| Formula | Symmetry | System | Method | Mean atomic volume [Å³ per atom] | lab value |
|---|---|---|---|---|---|
| PtNiSi2 | Pmc21 | -2.4% uniaxial strain along [010] | DFT (PBE) | 13.7 | - |
| tetragonal sodium lanthanum titanate | P4/mmm, #123 | - | DFT-LDA | 11.3 | - |
| rock-salt strontium monotelluride | Fm-3m, #225 | - | r2SCAN+rVV10 | 37.2 | - |
| tetragonal Hf2GeSiO8 | I-4m2, #119 | - | MACE-MPA-0+D3(BJ) (machine-learned potential) | 11.3 | - |
| rhombohedral chromic oxide | R-3c, #167 | -3% biaxial strain in the (0001) plane | rigid-ion Morse (force field) | 9.5 | unstrained Cr2O3 (R-3c): volume 9.65 Å³/atom (diffraction) |
| rock-salt magnesium selenide | Fm-3m, #225 | +2.4% biaxial strain in the (111) plane | DFT (PBE) | 21.6 | - |
| orthorhombic strontium zirconium tin oxide (Sr2ZrSnO6) | Amm2, #38 | - | rigid-ion Morse (force field) | 14.0 | - |
| scheelite-type hafnium orthosilicate | I41/a, #88 | - | PW91 | 9.9 | HfSiO4 (I41/amd): volume 10.73 Å³/atom (diffraction) |